DFT results

compound	space group	method	result	expt.
rock-salt vanadium nitride	Fm-3m	PET-OMATPES (a learned potential that was trained on r2SCAN), at its own relaxed structure and not DFT's	ΔE_f -1.14 eV atom⁻¹	formation enthalpy -218 kJ/mol (face centred cubic)
Bi2MoO6	P21/c	PBE0	ΔE_f -1.57 eV atom⁻¹	-
A15 triniobium aluminide	Pm-3n	revTPSS	average volume per atom 17.1 A^3/atom	-
C15 LuIr2	-	SCAN	average volume per atom 16.9 A^3/atom	volume 17.18 Å³/atom (diffraction)
lanthanum zirconate	Fd-3m	r2SCAN+rVV10	ΔE_f -3.85 eV atom⁻¹	formation enthalpy -4102 kJ/mol (powder, 298 K, high-temperature oxide melt drop solution calorimetry)
monoclinic B2S3	P21/c	r2SCANh	average volume per atom 21.3 A^3/atom	volume 20.04 Å³/atom (diffraction)
hexagonal Mn3Ge	P63/mmc	DFT-LDA	site-resolved spin magnetic moment of Mn 1.46 μ_B	ordered moment 2.2 μB (for Mn, give or take 0.1, at 10 K, by polarised neutron diffraction, on a single crystal)
uranium nitride	Fm-3m	GGA-PBE	length of lattice vector a 4.863 Å	a = 4.88 Å (face-centred cubic)
skutterudite CeFe4P12	-	r2SCAN+D4	length of lattice vector a 7.735 Å	a = 7.792 Å (filled skutterudite, X-ray diffraction)
GaV4S8	F-43m	RPBE	site-resolved spin magnetic moment of V 1.10 μ_B	GaV4S8 (R3m): ordered moment 0.3 μB (for V, the larger of two sites' moments, at 1.5 K, by neutron diffraction, on a powder)
delta-molybdenum mononitride	P63mc	r2SCAN+rVV10	B_0 367 GPa	bulk modulus 345 GPa (powder, synchrotron X-ray diffraction in a diamond anvil cell)
TlHgCl3	Pnma	r2SCAN meta-GGA	average volume per atom 28.6 A^3/atom	-
potassium fluoride	Fm-3m	revTPSS	ν_TO(Γ) 166 cm-1	zone-centre TO phonon 190 cm⁻¹ (cubic)
fcc calcium	-	rev-vdW-DF2	longitudinal velocity of sound 4.06 km/s; shear sound velocity 2.12 km/s; Debye temperature 201 K	longitudinal speed of sound 4180 m/s, or 4.18 km/s (fcc (A1), 348 K), transverse speed of sound 2.21 km/s (α (Cu type, fcc)), Debye temperature 230 K (compiled low-temperature limit)
A7 antimony	-	r2SCAN meta-GGA	rigidity modulus μ of the isotropic aggregate 24.6 GPa; isotropic Young's modulus 59.4 GPa; isotropic Poisson ratio ν 0.209; elastic tensor component C11 96.4 GPa; elastic tensor component C12 25.2 GPa; elastic tensor component C13 19.6 GPa	shear modulus 20.6 GPa, Young's modulus 77.9 GPa (as-cast), Poisson's ratio 0.33 (rhombohedral, polycrystal, derived from measured elastic moduli), C11 101.3 GPa (single crystal, 295 K), C12 34.5 GPa (single crystal, 295 K), C13 26.13 GPa (single crystal, 298 K)
LiGdF4	I41/a	r2SCANh	length of lattice vector a 5.200 Å; length of lattice vector c 10.951 Å	-